We ran r2SCAN on GdAgS₂ in P4₁2₁2, #92 and found that its main component Vzz of the EFG tensor at Ag is -12.8 ×10²¹ V/m², its silver electric field gradient (EFG) asymmetry parameter is 0.60, its main component Vzz of the EFG tensor at Gd is -2.40 ×10²¹ V/m², its gadolinium electric field gradient (EFG) asymmetry parameter is 0.50, its magnitude of e²qQ/h at the Gd site is 73.6 MHz and its highest ν_NQR(Gd) is 38.3 MHz. We ran r2SCAN on YNiCuIn in F4̄3m, #216 and found that its Y 4d electron count per atom (filled states) is 2.4, its DOS-weighted average of E − EF over occupied Y 4d states is -2.40 eV, its Ni 3d electron count per atom (filled states) is 8.9, its DOS-weighted average of E − EF over occupied Ni 3d states is -1.45 eV, its Cu 3d electron count per atom (filled states) is 9.7 and its DOS-weighted average of E − EF over occupied Cu 3d states is -3.20 eV. We ran r2SCAN on CaNiAl₃ in P2₁/m, #11 and found that its ρλ product along the least favorable axis is 24.2 ×10⁻¹⁶ Ω m². We ran r2SCAN on NaMgAsO₄ in I4̄, #82 and found that its hole effective mass in the ab plane is 11 m₀ and its effective hole mass along the crystallographic c axis is 18 m₀. When KSr₃RhO₆ in R3̄c, #167 is calculated with r2SCAN, the n-type DOS effective mass is 11 m₀, the conduction band effective density of states Nc at room temperature is 9.7e+20 cm^-3, the gap to the next-higher conduction band in the same spin channel is 0.00 eV, the hole effective mass mp* is 5.1 m₀, the valence-band density-of-states effective mass is 7.7 m₀ and the effective density of states in the valence band at room temperature is 5.4e+20 cm^-3. When C₂₄H₃₄Cl₄N₂O₄Ti in P1̄, #2 is calculated with r2SCAN+rVV10, the convex hull distance ΔE_hull is 159 meV atom⁻¹, the cohesive energy Ec is 4.63 eV per atom and the D_calc is 1.50 g/cc. When C₉H₁₃N₃O in P1̄, #2 is calculated with r2SCAN+rVV10, the main component Vzz of the EFG tensor at O is -13.4 ×10²¹ V/m², the oxygen electric field gradient (EFG) asymmetry parameter is 0.55, the magnitude of e²qQ/h at the O site is 8.26 MHz and the highest ν_NQR(O) is 2.36 MHz. When Sr₄CaAu₂O₈ in I4/mmm, #139 is calculated with r2SCAN, the E_form is -2.18 eV per atom. We ran r2SCAN on HfIn2 in Cmcm and found that its Hf 5d electron count per atom (filled states) is 3.1, its DOS-weighted average of E − EF over occupied Hf 5d states is -1.79 eV, its In 5s electron count per atom (filled states) is 1.0, its DOS-weighted average of E − EF over occupied In 5s states is -5.67 eV, its In 5p electron count per atom (filled states) is 2.1 and its DOS-weighted average of E − EF over occupied In 5p states is -3.17 eV. We ran r2SCAN on K2ZnHfO4 in I-4 and found that its r2SCAN gap without SOC is 3.59 eV. We ran r2SCAN on Li₂CeF₆ in P3̄1m, #162 and found that its main component Vzz of the EFG tensor at F is 3.57 ×10²¹ V/m² and its fluorine electric field gradient (EFG) asymmetry parameter is 0.36. When potassium calcium chloride in Cmcm, #63 is calculated with r2SCAN+rVV10, the magnitude of e²qQ/h at the Ca site is 0.896 MHz and the highest ν_NQR(Ca) is 0.187 MHz. We ran r2SCAN on Pd₈Te₂Se in C2/m, #12 and found that its Im ε_inter at ħω = 0.5 eV is 67, its Im ε_inter at ħω = 0.75 eV is 50, its Im ε_inter at ħω = 1 eV is 40, its Im ε_inter at ħω = 1.25 eV is 31, its Im ε_inter at ħω = 1.5 eV is 22 and its Im ε_inter at ħω = 2 eV is 18. When Ba9Sb3N2 in P-3m1 is calculated with r2SCAN+rVV10, the N magnetic moment is 0.03 Bohr magnetons. We ran r2SCAN+U on Cu₃ZnNi₄O₁₂ in Im3̄, #204 and found that its Im ε_inter at ħω = 0.5 eV is 22, its Im ε_inter at ħω = 0.75 eV is 20, its Im ε_inter at ħω = 1 eV is 18, its Im ε_inter at ħω = 1.25 eV is 11, its Im ε_inter at ħω = 1.5 eV is 11 and its Im ε_inter at ħω = 2 eV is 7.4. We ran r2SCAN on Mg₆Pd₅Au in Cmmm, #65 and found that its Pd 4d electron count per atom (filled states) is 9.7, its DOS-weighted average of E − EF over occupied Pd 4d states is -3.16 eV, its Au 5d electron count per atom (filled states) is 9.8 and its DOS-weighted average of E − EF over occupied Au 5d states is -5.34 eV. We ran r2SCAN on MnNi₁₂In₃ in P4/mmm, #123 and found that its In 5p electron count per atom (filled states) is 2.5 and its DOS-weighted average of E − EF over occupied In 5p states is -4.06 eV. We ran r2SCAN on Ra₂ScIrO₆ in Fm3̄m, #225 and found that its volume per atom is 14.0 Å³/atom. We ran r2SCAN on BaPtZnIn in R3m, #160 and found that its volume per atom is 26.6 Å³/atom. When BaCu₂S₂ in P3̄m1, #164 is calculated with r2SCAN, the n-type DOS effective mass is 1.3 m₀, the conduction band effective density of states Nc at room temperature is 3.9e+19 cm^-3, the energy separation to the next conduction band is 0.94 eV, the hole effective mass mp* is 0.79 m₀, the valence-band density-of-states effective mass is 1.5 m₀ and the effective density of states in the valence band at room temperature is 4.5e+19 cm^-3. In the lab, TiSe2 (P-3m1) shows a plasma energy of 0.992 eV (single crystal, in the basal plane, 300 K, Drude-Lorentz fit to infrared reflectance). We ran r2SCAN+rVV10 on titanium diselenide in P6₃mc, #186 and found that its Drude plasma frequency is 1.55 eV, its RMS Fermi velocity is 3.03 ×10⁵ m/s, its product of resistivity and mean free path is 78.3 ×10⁻¹⁶ Ω m², its plasma frequency along the direction where it is lowest is 0.20 eV, its largest principal plasma frequency is 1.90 eV and its product of bulk resistivity and mean free path (ρ0λ) along the optimal axis is 52.8 ×10⁻¹⁶ Ω m². We ran r2SCAN+U+rVV10 on Fe2PuCl8 in C2/m and found that its conduction-band effective mass along c is 3.4 m₀. When Y₆NbO₁₂ in R3̄, #148 is calculated with r2SCAN, the VB1–VB2 splitting in the spin channel of the VBM is 0.00 eV. When La₂Pd₄Zn₃ in Cmce, #64 is calculated with r2SCAN, the elastic shear modulus is 30.0 GPa, the tensile modulus is 81.8 GPa, the Poisson's ratio is 0.36, the D_calc is 8.78 g/cc, the hydrostatic bulk modulus is 98.9 GPa and the A^U is 0.50.